Calculated properties

Experimentally, YB2 (P6/mmm) has a volume of 12.12 Å³/atom (diffraction). AlB2-type yttrium diboride was studied in AM05, where its average volume per atom equals 11.8 A^3/atom. Measurements on AlYSi (Cmcm) find a volume of 19.57 Å³/atom (diffraction). AlYSi in I4_1md, #109 was studied in DFT-PBEsol, where its average volume per atom equals 19.8 A^3/atom.